Q: What does DSH give for cubic ZnSe?
A: The calculated smallest direct gap is 2.841 eV.
In experiments on ZnSe (F-43m), the band gap is 2.7 eV (p-type).

Task: estimate the EV93 result for BaGe2Br6 in C2/m (on the lattice of PbGe2Br6).
Answer: calculated smallest direct gap 2.852 eV

Task: estimate the HSE06 hybrid DFT result for Pb5SnS4Se2 in P-3m1.
Answer: calculated smallest direct gap 0.607 eV

Q: What does HSE06 hybrid DFT give for wurtzite AlN (uniaxial strain ε = -1% along [0001])?
A: The calculated smallest direct gap is 5.621 eV.
When unstrained AlN (2H wurtzite, P63mc) is measured, the band gap is 6.3 eV (direct).

Task: estimate the GW (G0W0@r²SCAN) result for SrSb₂SnO₆ in R3, no. 146.
Answer: calculated smallest direct gap 4.659 eV

Task: estimate the HSE06@PBE result for BiSeCl in P63mc (on the lattice of BiTeCl).
Answer: calculated smallest direct gap 1.892 eV

Q: What does HSE06 hybrid DFT give for Y₂LuAlO₆ in R3̄, no. 148 ((101̄0) in-plane biaxial strain of +1%)?
A: The calculated smallest direct gap is 5.872 eV.

Q: What does r²SCAN+D3(BJ)-ATM give for Lu₃NbO₇ in Cmcm, no. 63 (fixed La₃NbO₇ cell)?
A: The calculated smallest direct gap is 3.195 eV.
Measurements on unstrained Lu3NbO7 (alloy, Fm-3m) find a band gap of 3.8 eV (absorption edge in optical transmission).